Simulation summary

| crystal | space group | case | functional | remark | average volume per atom [A^3/atom] | expt. |
|---|---|---|---|---|---|---|
| Hf2TiSe6 | C2/m | +0.5% uniaxial strain along [010] | rev-vdW-DF2 | - | 24 | - |
| Nb15Al | Pm-3m | - | PBEsol | - | 17 | - |
| Ca3Y | P4/mmm | - | PET-OMAD-S (machine-learned potential) | - | 37 | - |
| Ag4In3 | I4/mmm | at 20 GPa | r2SCAN | - | 17 | - |
| Ba2YFe3O8 | P4/mmm | (100) plane strained biaxially by -1.5% | PBEsol | doubtful | 12 | - |
| Co2Au5Si | Pbam | - | PET-OMat-S (machine-learned potential) | - | 16 | - |
| MgV2O4 | I41/amd | - | SevenNet-0 (machine-learned potential) | - | 11 | MgV2O4 (Fd-3m): volume = 10.66 Å³/atom (diffraction) |
| Nb4Al | Fmmm | -0.75% uniaxial strain along [001] | PET-OMAD-S (machine-learned potential) | - | 17 | - |
| Mn2SnPb3 | Fmm2 | - | PET-OMat-S (machine-learned potential) | - | 23 | - |
| SbTiO3 | R3m | - | HSE06 | - | 14 | - |
| CuAgPtNiAl4 | Pmmm | - | PBEsol | - | 14 | - |
| La3Li3Bi4 | I-43d | - | MACE-MPA-0 (machine-learned potential) | - | 27 | - |
| Ca2Bi2S7 | Imma | - | MACE-MPA-0 (machine-learned potential) | - | 25 | - |
| LuInO3 | Cmc21 | - | rev-vdW-DF2 | - | 14 | - |
| BaYCuTe3 | Cmcm | - | WC | - | 30 | volume = 30.44 Å³/atom (diffraction) |
| MgAu2F12 | P-4m2 | at 1 GPa | LDA | - | 14 | - |